Computed values

| Formula | Symmetry | observed | Theory | Remark | Volume [Å³ per atom] |
|---|---|---|---|---|---|
| W3Au | Fm-3m | - | GGA-PBEsol | - | 16.1 |
| GeSiO<sub>4</sub> | P2<sub>1</sub>/c, monoclinic | - | GGA-PBE | - | 8.9 |
| tetrataenite (NiFe) | - | volume = 11.49 Å³/atom (diffraction) | EAM (force field) | - | 10.3 |
| Ba<sub>2</sub>ZrTiO<sub>6</sub> | Fm-3m, cubic | - | PBE+U | - | 14.1 |
| Zr<sub>4</sub>CN<sub>3</sub> | P2/m, monoclinic | - | AM05 | - | 12.1 |
| In<sub>2</sub>SeS | R3m, rhombohedral | - | PBE+D3(BJ) | - | 27.5 |
| CdZnSeTe | P3m1, trigonal | - | MACE-MPA-0 (machine-learned potential) | - | 29.9 |
| MgCd2S3 | Pmn21 | - | PET-MAD-S 1.6 (machine-learned potential) | - | 24.4 |
| RuCoNiPdSi<sub>8</sub> | R3m, rhombohedral | - | r²SCAN | - | 14.0 |
| ZnCd2S3 | Cmc21 | - | Stillinger-Weber (force field) | - | 23.0 |
| GaInPSb | R3m, rhombohedral | - | MACE-MPA-0 (machine-learned potential) | - | 28.0 |
| ZnSnO<sub>3</sub> | C2/m, monoclinic | - | SevenNet-0+D3(BJ) (machine-learned potential) | - | 13.0 |
| CuCrSe2 | R3m | volume = 18.89 Å³/atom (diffraction) | GGA-PBEsol | - | 18.4 |
| Cd<sub>3</sub>ZnTe<sub>3</sub>Se | Amm2, orthorhombic | - | PET-OMAD-S+D3(BJ) (machine-learned potential) | - | 29.9 |
| La<sub>2</sub>RuFeSi<sub>2</sub> | P-4m2, tetragonal | - | GGA-PBE | - | 20.9 |
| AlB2-type CrB<sub>2</sub> | P6/mmm, hexagonal | volume = 7.82 Å³/atom (diffraction) | MACE-MPA-0 (machine-learned potential) | - | 7.5 |
| NaLaO<sub>2</sub> | R-3m, rhombohedral | - | LDA | - | 15.3 |
| Li<sub>3</sub>Ga<sub>2</sub>AlS<sub>6</sub> | C2/m, monoclinic | - | SevenNet-0 (machine-learned potential) | - | 16.6 |
| LiAg<sub>2</sub>Cd | P4/mmm, tetragonal | - | PET-MAD-S 1.6 (machine-learned potential) | - | 17.1 |
| TaNbC<sub>2</sub> | P-6m2, hexagonal | - | GGA-PBE | - | 11.6 |
| Li<sub>4</sub>Mn<sub>3</sub>FeAs<sub>4</sub>O<sub>16</sub> | Pm, monoclinic | - | GGA-PBE | not the ground state | 11.9 |
| CoFe | Cmmm | CoFe (Pm-3m): volume = 11.66 Å³/atom (diffraction) | SevenNet-0 (machine-learned potential) | doubtful: it relaxed to a cell whose proportions differ from the given one's by over 8% | 11.3 |
| RuVO<sub>4</sub> | Cmmm, orthorhombic | - | PET-MAD-S 1.6 (machine-learned potential) | - | 10.0 |
| HfTiO<sub>4</sub> | I4<sub>1</sub>/amd, tetragonal | - | PET-OMAD-S (machine-learned potential) | - | 12.0 |
| GaAl2Sb3 | Imm2 | - | SevenNet-0+D3(BJ) (machine-learned potential) | - | 29.1 |
| MoSeTe | Cm, monoclinic | - | PET-OMAD-S+D3(BJ) (machine-learned potential) | - | 20.8 |
| anti-Ruddlesden-Popper Ca<sub>4</sub>Sb<sub>2</sub>O | - | volume = 25.53 Å³/atom (diffraction) | r²SCAN | - | 25.7 |
| GeC<sub>2</sub>N<sub>4</sub> | Pn-3m, cubic | - | r²SCAN | - | 23.0 |
| PtNiGe | I-4m2, tetragonal | - | MACE-MPA-0 (machine-learned potential) | doubtful: it relaxed to a cell whose proportions differ from the given one's by over 8% | 15.3 |
| HfZrTi2Ge2Si6 | C2 | - | GGA-PBEsol | - | 15.4 |
| In<sub>3</sub>GaAs<sub>2</sub>Sb<sub>2</sub> | Cm, monoclinic | - | GGA-PBEsol | - | 29.7 |
| CdI2-type MgI<sub>2</sub> | - | volume = 34.18 Å³/atom (150 K, diffraction) | r2SCAN+D3(BJ) | - | 34.3 |